DFT results

At the r²SCAN+rVV10 level, monoclinic TaS₅ (No. 11) shows a mean Bader charge on tantalum atoms of 2.06 e and a mean Bader charge on sulfur atoms of -0.41 e. At the DFT (r2SCAN) level, hexagonal Y₁₀Al₃Bi₃ (No. 189) shows a stiffness coefficient c11 of 130 GPa, a stiffness coefficient c12 of 40.3 GPa, a stiffness coefficient c13 of 28.5 GPa, a stiffness coefficient c33 of 101 GPa and a stiffness coefficient c44 of 40.4 GPa. According to DFT (r2SCAN), Mn2NiSi (F-43m) has an average atomic basin volume of manganese from Bader analysis of 10.8 Å^3, an average atomic basin volume of nickel from Bader analysis of 12.1 Å^3 and an average atomic basin volume of silicon from Bader analysis of 14.3 Å^3. At the r²SCAN+rVV10 level, triclinic GeVSe₃ (No. 2) shows an average atomic basin volume of germanium from Bader analysis of 16.1 Å^3, an average atomic basin volume of vanadium from Bader analysis of 11.0 Å^3 and an average atomic basin volume of selenium from Bader analysis of 28.7 Å^3. At the DFT (r2SCAN) level, tetragonal La₂Rh₄GaP₃ (No. 115) shows a mean Bader charge on lanthanum atoms of 1.58 e, a mean Bader charge on rhodium atoms of -0.51 e, a mean Bader charge on gallium atoms of 0.39 e and a mean Bader charge on phosphorus atoms of -0.51 e. According to r²SCAN+rVV10, CsAgPaSe4 (P21/m) has a mean Bader charge on cesium atoms of 0.79 e, a mean Bader charge on silver atoms of 0.20 e, a mean Bader charge on protactinium atoms of 2.13 e and a mean Bader charge on selenium atoms of -0.78 e. At the r²SCAN+rVV10 level, Rb3Np2ZrSe6 (C2/m) shows a total magnetic moment per atom of 0.75 μB per atom. According to DFT (r2SCAN), Ni4IrZn3 (Pmma) has a density of states at the Fermi level with spin-orbit coupling of 0.75 per eV per atom and a cohesive energy with SOC of 3.79 eV atom⁻¹. According to r²SCAN+U+rVV10 shifted to the HSE06 gap, trigonal TaVBr₆ (No. 162) has a refractive index n (λ → ∞) of 2.18, an electronic part of the relative permittivity (εel) of 4.77, an index of refraction n for 589 nm light of 2.34, a birefringence in the long-wavelength limit of 0.287, an optical anisotropy Δn (589 nm) of 0.500 and an absorption threshold for vertical transitions at α = 1 μm⁻¹ of 2.34 eV. At the hybrid DFT (HSE06) level, C17H20O2 (P-1) shows a calculated bandgap energy of 3.80 eV. According to DFT (r2SCAN), orthorhombic LaNi₅Al₇ (No. 44) has a real part of the dielectric constant at a wavelength of 633 nm of -0.07 and an optical dielectric constant (imaginary part, 633 nm) of 17. At the DFT (r2SCAN) level, Cu3Au4Ga2 (C2/m) shows a real part of the dielectric constant at a wavelength of 633 nm of -12 and an optical dielectric constant (imaginary part, 633 nm) of 9.8. According to DFT (r2SCAN), orthorhombic YGaAl₄ (No. 71) has an absorption cross section per unit volume of a small sphere in water from 400 to 700 nm of 7.9 μm²/μm³ and an absorption cross section per unit volume of a small sphere in water from 700 to 1350 nm of 2.7 μm²/μm³. At the DFT (r2SCAN) level, tetragonal Ti₄PdBi₂ (No. 140) shows an electric field gradient Vzz at Ti of 2.39 ×10²¹ V/m², a Ti quadrupolar asymmetry parameter ηQ of 0.01, a size of the Ti NMR quadrupolar coupling CQ of 14.3 MHz, a highest-frequency Ti NQR line of 3.06 MHz, an electric field gradient Vzz at Pd of 1.31 ×10²¹ V/m² and a Pd quadrupolar asymmetry parameter ηQ of 0.38. According to DFT (r2SCAN), tetragonal CuAu₆Al (No. 139) has a PDOS(EF) of copper 3d orbitals per eV per atom of Cu of 0.079, a PDOS(EF) of gold 5d orbitals per eV per atom of Au of 0.072 and a PDOS(EF) of aluminum 3p orbitals per eV per atom of Al of 0.35. According to DFT (r2SCAN), tetragonal RhPtAg (No. 129) has a width of the hyperbolic region of 0.00 eV and an interband ε2 averaged over 800–2500 nm of 73. According to r²SCAN+SOC, orthorhombic Ga₄SnS₇ (No. 31) has a spin splitting of the valence band of 6 meV and a SOC-induced conduction-band spin splitting of 5 meV. At the r²SCAN+rVV10 level, beta-Pb3(PO4)2 (R-3m) shows a Pugh ratio (K/G) of 5.80, a P-wave velocity VP of 3.63 km/s, a transverse speed of sound of 1.36 km/s, a mean acoustic wave velocity of 1.54 km/s, a Debye temperature (ΘD) of 194 K and an amorphous limit of the lattice thermal conductivity of 0.63 W/m-K. In experiments on LiO2 (Fm-3m), the volume is 8.59 Å³/atom (diffraction). According to DFT (r2SCAN), LiO2 (Immm) has a cell volume per atom of 9.0 Å³/atom. According to r²SCAN+rVV10, monoclinic Tl₂Pb₃PaSe₆ (No. 12) has an average atomic basin volume of thallium from Bader analysis of 29.4 Å^3, an average atomic basin volume of lead from Bader analysis of 26.9 Å^3, an average atomic basin volume of protactinium from Bader analysis of 22.2 Å^3 and an average atomic basin volume of selenium from Bader analysis of 32.8 Å^3. At the DFT (r2SCAN) level, tetragonal LiCeOTe (No. 129) shows a me* (∥ ab) of 4.3 mₑ. According to DFT (r2SCAN), rhombohedral Y₈P₃OS₄ (No. 166) has a luminous transmittance of a 10 nm thick film of 85 %, a width of the hyperbolic region of 0.00 eV and an interband ε2 averaged over 800–2500 nm of 9.6. According to DFT (r2SCAN), tetragonal Ti₂TaZn (No. 123) has an average atomic basin volume of titanium from Bader analysis of 12.1 Å^3, an average atomic basin volume of tantalum from Bader analysis of 22.0 Å^3 and an average atomic basin volume of zinc from Bader analysis of 18.6 Å^3. At the DFT (r2SCAN) level, Fe4RhPd (F-43m) shows a calculated bandgap energy of 0.00 eV. At the DFT (r2SCAN) level, MnFePd6 (P4/mmm) shows an imaginary dielectric function ε2 (interband only) at 3 eV of 15 and an imaginary dielectric function ε2 (interband only) at 5 eV of 5.2. According to r²SCAN+rVV10, rhombohedral La₇PCl₁₂ (No. 148) has an electric field gradient Vzz at P of 0.54 ×10²¹ V/m² and a P quadrupolar asymmetry parameter ηQ of 0.00. According to DFT (r2SCAN), cubic Mn₄Ir₇Ge₆ (No. 229) has a PDOS(EF) of manganese 3d orbitals per eV per atom of Mn of 0.15, a PDOS(EF) of iridium 5d orbitals per eV per atom of Ir of 0.37, a PDOS(EF) of germanium 4s orbitals per eV per atom of Ge of 0.025 and a PDOS(EF) of germanium 4p orbitals per eV per atom of Ge of 0.22. At the hybrid DFT (HSE06) level, monoclinic CeHo₃S₆ (No. 11) (remark: 4f levels left out) shows a calculated smallest direct gap of 1.77 eV. According to DFT (r2SCAN), monoclinic LiV₄S₈ (No. 12) has a saturation magnetisation μ_0M_s of 0.25 T and an electron spin polarisation at εF of 98 %. According to r²SCAN+rVV10, monoclinic Rb₂Np₂ZrS₆ (No. 12) has an electron band mass of 0.45 mₑ. At the DFT (r2SCAN) level, orthorhombic CuIn₂S₄ (No. 74) shows a formation energy per atom of -0.56 eV atom⁻¹. According to DFT (r2SCAN), rhombohedral La₂Mg₁₆Ru (No. 160) has a PDOS(EF) of lanthanum 5d orbitals per eV per atom of La of 1.13, a PDOS(EF) of lanthanum 4f orbitals per eV per atom of La of 0.097 and a PDOS(EF) of ruthenium 4d orbitals per eV per atom of Ru of 0.71.